Computed values

With DFT (LDA), we obtain for alpha′-Ag3In in Pm-3m (remark: doubtful: it includes the strain energy of another functional's geometry) a formation energy from the elements of -0.03 eV/atom. With PET-MAD-S 1.6 (machine-learned potential), we obtain for monoclinic V₂LuLaO₈ in P2/c, #13 ((2,2) superlattice) a bulk modulus of 115 GPa. Calculations on tetragonal PbSnIr in P4/mmm, #123 ((2,2) superlattice) with DFT-PBEsol yield an electronic DOS in a window of about ±0.4 eV centered on the Fermi energy of 0.451 states/eV per atom. With DFT-r2SCAN, we obtain for cubic FeCu₃S₄ in P4̄3m, #215 a theoretical energy band gap of 0.00 eV. Calculations on tetragonal Ti₂Si in I4/mcm, #140 with HSE03 yield a V/N of 15.3 A^3/atom. Calculations on tetragonal ordered ScHf₀.₅Ti₀.₅RuCo in P4mm, #99 ((1,1) superlattice) with TM yield a net magnetization of 0.08 μB/atom. Calculations on orthorhombic Rh₃RuZr₄ in Amm2, #38 with DFT-HSE06 (remark: doubtful: it includes the strain energy of another functional's geometry) yield a formation energy from the elements of -0.98 eV/atom. With DFT (LDA), we obtain for tetragonal SnCo₂Mn in P4/mmm, #123 a net magnetization of 1.24 μB/atom. Experimentally, SnCo2Mn (Fm-3m) has a saturation moment per atom of 1.27 μB (saturation magnetisation). Calculations on orthorhombic ordered CoZnSn₀.₅Ge₀.₅ in Amm2, #38 ((1,1) superlattice) with MACE-MPA-0 (machine-learned potential) yield a formation energy from the elements of -0.08 eV/atom. With DFT-r2SCAN, we obtain for rhombohedral ScLuCs₂Te₄ in R3̄m, #166 ((2,2) superlattice) a V/N of 37.3 A^3/atom. Calculations on rhombohedral SmLiTe₂ in R3̄m, #166 with DFT-PBEsol yield an electronic DOS in a window of about ±0.4 eV centered on the Fermi energy of 2.102 states/eV per atom, a spin polarization near EF of 86.90 % and a largest atomic spin magnetic moment of 5.292 Bohr magnetons. With TPSS, we obtain for hexagonal TlSb₂ in P6/mmm, #191 (remark: doubtful: it includes the strain energy of another functional's geometry) a formation energy from the elements of 0.03 eV/atom. With mBEEF, we obtain for trigonal ordered HfNbCSe₀.₅S₀.₅ in P3m1, #156 ((2,2) superlattice) a formation energy from the elements of -1.04 eV/atom. Calculations on MoCoNi3 in Cm with MACE-MPA-0 (machine-learned potential) yield a formation energy from the elements of -0.03 eV/atom. With DFT-r2SCAN, we obtain for trigonal ordered CuCNSe₀.₅S₀.₅ in P3m1, #156 ((1,1) superlattice) (remark: doubtful) a me* of 1.02 m₀. Calculations on monoclinic ScRbSeS in Pc, #7 ((2,2) superlattice) with PBEsol0 yield a theoretical energy band gap of 3.27 eV. With DFT-r2SCAN, we obtain for cubic ZnNb₃ in Pm3̄n, #223 a theoretical density of 8.383 g/cm^3, an avg. NN distance rNN of 2.649 Å, a lattice parameter a of 5.146 Å and an average bond length from Nb to its 14 closest atoms of 2.990 Å. Calculations on Zn2Cd2S2SeTe in C2 (1 + 1 superlattice) with DD-RSH-CAM yield a theoretical energy band gap of 2.20 eV. With DFT-r2SCAN, we obtain for tetragonal RuWHf₄ in P4/mmm, #123 a V/N of 19.0 A^3/atom. Calculations on orthorhombic Al₂Ag₃Cu₃ in Pmm2, #25 ((1,1) superlattice) with r2SCAN+rVV10 yield an electronic DOS in a window of about ±0.4 eV centered on the Fermi energy of 0.297 states/eV per atom. Calculations on monoclinic Nb₂S₃ in P2₁/m, #11 with DFT-r2SCAN yield a formation energy from the elements of -1.29 eV/atom. With MVS, we obtain for rhombohedral ordered Mo₀.₅W₀.₅B₂ in R3̄m, #166 ((2,2) superlattice) a theoretical energy band gap of 0.00 eV. With GW (G0W0@r2SCAN), we obtain for Cd3MgS4 in R3m a theoretical energy band gap of 2.59 eV. Calculations on trigonal BiYO₃ in P3m1, #156 ((1,1) superlattice) with DFT-PBEsol yield a bulk modulus of 133 GPa. With DFT-r2SCAN, we obtain for tetragonal Ag₂Cs₃I in P4/mmm, #123 a theoretical density of 4.456 g/cm^3, an avg. NN distance rNN of 3.894 Å, a lattice parameter a of 4.521 Å, a c of 13.52 Å and a mean shortest distance from Ag to any other atom of 3.844 Å. With DFT-r2SCAN, we obtain for monoclinic Zn₂NiCuGe in P2/m, #10 ((1,1) superlattice) a theoretical energy band gap of 0.00 eV. With DFT-HSE06, we obtain for trigonal ordered AgAl₀.₅Ga₀.₅S₂ in P3m1, #156 ((2,2) superlattice) a V/N of 18.7 A^3/atom. With DFT-r2SCAN, we obtain for tetragonal GaAlCoIr₂FeMn₂ in P4̄m2, #115 ((2,2) superlattice) (remark: doubtful: the cell's symmetry or starting geometry may have kept it from a lower structure) an avg. NN distance rNN of 2.569 Å, a lattice parameter a of 4.266 Å and a c of 11.61 Å. With HSE03, we obtain for Ta2RhCu5 in Amm2 an electronic DOS in a window of about ±0.4 eV centered on the Fermi energy of 0.592 states/eV per atom. Calculations on tetragonal ordered Hf₀.₅Ti₀.₅Ir in P4/mmm, #123 ((1,1) superlattice) with DFT-HSE06 yield an electronic DOS in a window of about ±0.4 eV centered on the Fermi energy of 0.566 states/eV per atom. With DFT-r2SCAN, we obtain for monoclinic ordered Sc₀.₅In₀.₂₅Al₀.₂₅N in Pm, #6 a V/N of 13.5 A^3/atom. With PET-OMat-S (machine-learned potential), we obtain for rhombohedral CrGeO₂ in R3̄m, #166 an elastic stiffness constant C44 of 37.39 GPa, a largest normal-mode wavenumber at the simulation cell's Brillouin-zone center of 591.8 cm^-1, a νH of 0.297, an aggregate compressional wave velocity VP of 6.424 km/s, a polycrystalline shear wave velocity of 3.454 km/s and a Debye temperature from elastic wave velocities of 494.8 K.